compound; symmetry; system; functional; remark; result; observed
L10 FePt; P4/mmm; -; TM; -; "mean density of states in a window of roughly ±0.2 eV centred on EF 0.610 states/eV per atom; mean Fermi velocity ⟨vF⟩ 5.334 10⁵ m/s; spin polarization near the Fermi level -38.97 %; maximum local spin moment 2.936 μB"; ordered moment = 2.8 μB (for Fe, by neutron diffraction, on a bulk sample)
FeCo; Pnma; -; DFT (PBEsol); -; "mean density of states in a window of roughly ±0.2 eV centred on EF 1.129 states/eV per atom; spin polarization near the Fermi level -42.45 %; maximum local spin moment 2.570 μB"; FeCo (Pm-3m): ordered moment = 2.9 μB (for Fe, ordered alloy, neutron diffraction and magnetometer)
Ba2IrO4; I4/mmm; -; DFT (r2SCAN); doubtful: the cells may be in different spin or electronic states, so their differences needn't come from the stated change; "mean density of states in a window of roughly ±0.2 eV centred on EF 0.504 states/eV per atom; G_VRH 55.19 GPa; VRH Young's modulus 144.7 GPa; elastic constant C11 226.6 GPa; elastic constant C12 122.8 GPa"; -
Sr2CoPt3Si4; P-4m2; -; DFT (PBEsol); -; "mean density of states in a window of roughly ±0.2 eV centred on EF 0.468 states/eV per atom; spin polarization near the Fermi level 4.55 %; G_VRH 53.11 GPa; VRH Young's modulus 139.5 GPa; elastic constant C11 195.0 GPa; elastic constant C12 74.38 GPa"; -
Co2AuCu2In; P3m1; at 8 GPa; r²SCAN-L; -; "mean density of states in a window of roughly ±0.2 eV centred on EF 0.721 states/eV per atom; spin polarization near the Fermi level -50.03 %; maximum local spin moment 1.189 μB"; -
ZrSnSSe3; Cm; +0.8% (100) biaxial strain; rVV10; -; "mean density of states in a window of roughly ±0.2 eV centred on EF 0.282 states/eV per atom; E(ε) − E(0) 0.944 meV atom⁻¹; avg. in-plane stress (+ = tension) 0.716 GPa"; -
Nb2TiN3; Immm; -3% (100) biaxial strain; DFT (r2SCAN); -; "mean density of states in a window of roughly ±0.2 eV centred on EF 0.422 states/eV per atom; E(ε) − E(0) 35.87 meV atom⁻¹; avg. in-plane stress (+ = tension) -19.28 GPa"; -
TiAl2; Cmmm; at 6 GPa; DFT (r2SCAN); -; mean density of states in a window of roughly ±0.2 eV centred on EF 0.387 states/eV per atom; -
Mn2Ni2Au; P4/mbm; -; HISS; -; "mean density of states in a window of roughly ±0.2 eV centred on EF 0.363 states/eV per atom; spin polarization near the Fermi level -38.62 %; maximum local spin moment 4.081 μB"; -
OF2; Fm-3m; -; rev-vdW-DF2; -; "mean density of states in a window of roughly ±0.2 eV centred on EF 2.039 states/eV per atom; mean Fermi velocity ⟨vF⟩ 1.238 10⁵ m/s; energy relative to the Pnma phase 1203 meV atom⁻¹"; -
LaMn2In2B; P4/mmm; at the lattice parameters of LaRu2In2B; BEEF-vdW; -; "mean density of states in a window of roughly ±0.2 eV centred on EF 0.584 states/eV per atom; spin polarization near the Fermi level 31.95 %; maximum local spin moment 2.791 μB"; -
Co2S; Cmcm; -; SCAN+rVV10; -; mean density of states in a window of roughly ±0.2 eV centred on EF 0.902 states/eV per atom; -
TaHfW2; Fm-3m; at the lattice parameters of TaNbW2; DFT (PBEsol); -; "mean density of states in a window of roughly ±0.2 eV centred on EF 1.019 states/eV per atom; mean Fermi velocity ⟨vF⟩ 6.232 10⁵ m/s; G_VRH 84.91 GPa; VRH Young's modulus 229.9 GPa; elastic constant C11 368.8 GPa; elastic constant C12 208.7 GPa"; -
GaPdMn2N; P4/mmm; -; hybrid DFT (HSE06); not the ground state; "mean density of states in a window of roughly ±0.2 eV centred on EF 0.278 states/eV per atom; spin polarization near the Fermi level -10.80 %; maximum local spin moment 3.694 μB"; -
TiFe2Al; P4/mmm; -2.25% biaxial strain parallel to (100), zero out-of-plane strain; DFT (r2SCAN); -; "mean density of states in a window of roughly ±0.2 eV centred on EF 0.853 states/eV per atom; mean Fermi velocity ⟨vF⟩ 2.214 10⁵ m/s; spin polarization near the Fermi level -69.63 %; maximum local spin moment 0.468 μB; E(ε) − E(0) 17.87 meV atom⁻¹; avg. in-plane stress (+ = tension) -11.38 GPa"; -
WAs2; C2/m; +0.8% (001) biaxial strain; DFT (PBEsol); -; "mean density of states in a window of roughly ±0.2 eV centred on EF 0.405 states/eV per atom; E(ε) − E(0) 1.897 meV atom⁻¹; avg. in-plane stress (+ = tension) 2.310 GPa"; -
Cr3Sn; Pm-3n; -; BEEF-vdW; -; "mean density of states in a window of roughly ±0.2 eV centred on EF 0.983 states/eV per atom; G_VRH 90.95 GPa; VRH Young's modulus 236.3 GPa; elastic constant C11 342.1 GPa; elastic constant C12 122.7 GPa; elastic constant C44 80.24 GPa"; -
ZrNb2Pt; Ama2; at 6 GPa; SCAN; -; mean density of states in a window of roughly ±0.2 eV centred on EF 0.568 states/eV per atom; -
GaBiO; R-3m; at the lattice parameters of FeBiO; DFT (r2SCAN); -; mean density of states in a window of roughly ±0.2 eV centred on EF 0.297 states/eV per atom; -
InCu2Sb; P21/m; -; DFT (PBEsol); -; mean density of states in a window of roughly ±0.2 eV centred on EF 0.336 states/eV per atom; -
Pd5SnP; P4/mmm; -; LAK; -; mean density of states in a window of roughly ±0.2 eV centred on EF 0.468 states/eV per atom; -
Hf6AlGaN2; Amm2; -0.8% [001] uniaxial strain; DFT (PBEsol); -; "mean density of states in a window of roughly ±0.2 eV centred on EF 0.468 states/eV per atom; E(ε) − E(0) 0.607 meV atom⁻¹; applied uniaxial stress (σ > 0 for tension) -1.490 GPa"; -
FePt2Ga; I4/mmm; uniaxial ε_[001] = +2%, ε⊥ = 0; DFT (PBEsol); -; "mean density of states in a window of roughly ±0.2 eV centred on EF 0.782 states/eV per atom; mean Fermi velocity ⟨vF⟩ 3.117 10⁵ m/s; spin polarization near the Fermi level -66.56 %; maximum local spin moment 2.931 μB; MCA energy (positive for easy-axis anisotropy) -0.616 meV atom⁻¹; E_MCA/V (easy axis positive) -6.946 MJ/m³"; -
Co3IrGe4; C2/m; -; HSE12s; -; mean density of states in a window of roughly ±0.2 eV centred on EF 0.254 states/eV per atom; -
YHf4Mn5; P4/mmm; -; MS-PBEl; -; "mean density of states in a window of roughly ±0.2 eV centred on EF 1.104 states/eV per atom; spin polarization near the Fermi level -49.03 %; maximum local spin moment 2.963 μB"; -
Zr2IrRh3; R-3m; -; AM05; -; mean density of states in a window of roughly ±0.2 eV centred on EF 1.045 states/eV per atom; -
HfPtCuIn; F-43m; -; DFT (PBEsol); -; "mean density of states in a window of roughly ±0.2 eV centred on EF 0.365 states/eV per atom; mean Fermi velocity ⟨vF⟩ 4.719 10⁵ m/s; G_VRH 40.39 GPa; VRH Young's modulus 112.1 GPa; elastic constant C11 184.2 GPa; elastic constant C12 157.9 GPa"; -
Ni7CuN2; P4/mmm; at the lattice parameters of Mn7CuN2; MVS; -; "mean density of states in a window of roughly ±0.2 eV centred on EF 1.523 states/eV per atom; spin polarization near the Fermi level -75.73 %; maximum local spin moment 0.856 μB"; -
Nb2MoGe2Si4; C2; at 6 GPa; LAK; -; mean density of states in a window of roughly ±0.2 eV centred on EF 0.300 states/eV per atom; -
NdVO3; Pm-3m; -; DFT (PBEsol); -; "mean density of states in a window of roughly ±0.2 eV centred on EF 1.520 states/eV per atom; spin polarization near the Fermi level 73.94 %"; -
UPd2Al3; P6/mmm; -; PBEsol+SOC; not the ground state; "mean density of states in a window of roughly ±0.2 eV centred on EF 1.230 states/eV per atom; maximum local spin moment 1.575 μB; magnitude of the largest atomic orbital magnetic moment 2.420 μB"; ordered moment = 0.85 μB (hexagonal, for U)
In2CoNiBi2; R3m; -; vdW-DF-cx; -; mean density of states in a window of roughly ±0.2 eV centred on EF 0.524 states/eV per atom; -